First-principles data

When tin nitride (I-43d) is calculated with DFT (PBE), the formation energy from the elements is 0.35 eV atom⁻¹. We ran HSE06 hybrid DFT on a sheet of Sb2O3 and found that its conduction band minimum below the vacuum level is 1.75 eV. We ran DFT (PBEsol) on ordered Ga0.5Al1.5O3 (Cm) (+1.6% strain along the [001] axis, no transverse cell relaxation) and found that its mean distance to the closest neighbouring atom is 1.811 angstrom, its shortest bond length from Al to its first coordination sphere is 1.770 angstrom and its longest Al–neighbour distance in the first coordination sphere is 2.027 angstrom. When ordered Mg0.2Zn0.8O (R3m) ((0001) plane strained biaxially by +3%) is calculated with rigid-ion Morse (force field), the total energy per atom referenced to zero strain is 15.78 meV atom⁻¹ and the mean in-plane stress (negative in compression) is 6.952 GPa. When La2O3 (P-3m1) is measured, a = 3.938, c = 6.136 Å (hexagonal, precipitate in Ti alloy) and the density is 6.51 g/cm³ (theoretical full density). When A-lanthanum oxide is calculated with DFT (PBEsol), the lattice parameter along the a axis is 3.910 angstrom, the unit cell dimension c is 6.044 angstrom, the volumetric mass density is 6.760 g/cm³, the mean distance to the closest neighbouring atom is 2.421 angstrom, the shortest bond length from La to its first coordination sphere is 2.351 angstrom and the longest La–neighbour distance in the first coordination sphere is 2.701 angstrom. In the lab, GeSe2 (amorphous) shows a density of 4.16 g/cm³ (293 K). When GeSe2 (Fdd2) is calculated with rev-vdW-DF2, the lattice parameter along the a axis is 12.50 angstrom, the cell parameter along the b axis is 23.80 angstrom, the unit cell dimension c is 7.085 angstrom, the volumetric mass density is 4.361 g/cm³, the mean distance to the closest neighbouring atom is 2.393 angstrom and the shortest Ge–X distance (X any atom) is 2.386 angstrom. When TaS2 (P63/mmc) is measured, the volume is 19.18 Å³/atom (diffraction). When 2H-tantalum disulfide is calculated with vdW-DF-C09, the mean atomic volume is 18.8 Å^3/atom. We ran WC on La3TiSc2O9 (Cmmm) and found that its mean density of states in a window of roughly ±0.4 eV centred on EF is 0.455 states/eV per atom, its spin polarisation near the Fermi level is 15.08 % and its highest spin moment of any atom is 0.260 μB. We ran HSE06@PBE on Ge2BiSb3Se8 (Cm) (remark: doubtful: the step to a band edge, which was taken from another method's bands, may not hold here) and found that its calculated electronic band gap is 0.24 eV. As measured, HfZn2 (Fd-3m) has a volume of 16.34 Å³/atom (diffraction). When C15 HfZn2 is calculated with WC, the mean atomic volume is 15.7 Å^3/atom. In the lab, unstrained BaTiO3 (P4mm) shows a density of 6 g/cm³ (300 K). In the lab, unstrained BaTiO3 (R3m) shows a = 5.654, c = 6.954 Å (diffraction). When rhombohedral barium titanate (-1.6% uniaxial strain parallel to [0001]) is calculated with DFT (PBEsol), the lattice parameter along the a axis is 5.669 angstrom, the unit cell dimension c is 6.844 angstrom, the volumetric mass density is 6.098 g/cm³, the mean distance to the closest neighbouring atom is 2.066 angstrom, the shortest bond length from O to its first coordination sphere is 1.893 angstrom and the longest O–neighbour distance in the first coordination sphere is 1.893 angstrom. When ordered W0.5Mo0.5N (P-3m1) is calculated with AM05 (remark: doubtful: it includes the strain energy of another functional's geometry), the formation energy from the elements is -0.42 eV atom⁻¹. We ran DFT (PBE) on ordered PbZr0.5Ti0.5O3 (P4/mmm) (at a pressure of 9 GPa) (remark: doubtful) and found that its average electron effective mass is 0.75 m₀. We ran PBE+U on LiVMo2O8 (C2/c) and found that its lattice parameter along the a axis is 9.396 angstrom, its cell parameter along the b axis is 11.59 angstrom, its unit cell dimension c is 4.946 angstrom and its interaxial angle β in the conventional cell is 90.40 °. When ZrTa2Si3 (P-3m1) is calculated with MACE-MPA-0 (machine-learned potential), the lowest optical phonon frequency at Γ (imaginary shown as negative) is 101.9 cm⁻¹. We ran DFT (PBEsol) on KBiHf2O6 (Pmm2) and found that its calculated smallest valence-to-conduction band gap at the same k-point is 3.401 eV. We ran GFN1-xTB (tight binding) on Si2CN4 (Aea2) (ε_biax = +2.4% in the (001) plane, all other strains zero) and found that its calculated electronic band gap is 3.68 eV. When Ni2AuSn (Cmcm) ((001) plane strained biaxially by -1.2%) is calculated with PET-MAD-S 1.6 (machine-learned potential), the total energy per atom referenced to zero strain is 2.893 meV atom⁻¹ and the mean in-plane stress (negative in compression) is -2.812 GPa. Experiment gives ZnO (P63mc) a highest zone-centre phonon of 551.7 cm⁻¹ (single crystal, 10 K, inelastic neutron scattering). When zinc oxide (F-43m) is calculated with DFT (PBE) (remark: without LO-TO splitting), the maximum zone-center phonon frequency (no LO-TO splitting) is 356 cm⁻¹. When AlB2N3 (C2/m) is calculated with DFT-LDA, the mean atomic volume is 9.7 Å^3/atom. When ordered Hf0.25Ti0.75Ge0.5Si1.5 (P2) is calculated with MACE-MPA-0 (machine-learned potential), the bulk elastic modulus is 149 GPa. We ran MACE-MPA-0 (machine-learned potential) on Ba3ZrSn2O9 (Cmmm) and found that its bulk elastic modulus is 136 GPa. We ran SevenNet-0 (machine-learned potential) on Ni5Au3 (I4/mmm) ((110) plane strained biaxially by -1%) and found that its total energy per atom referenced to zero strain is 1.283 meV atom⁻¹ and its mean in-plane stress (negative in compression) is -1.542 GPa. Experiment gives WS2 (P63/mmc) a volume of 17.68 Å³/atom (diffraction). We ran DFT-LDA on 2H-tungsten disulfide and found that its mean atomic volume is 17.1 Å^3/atom.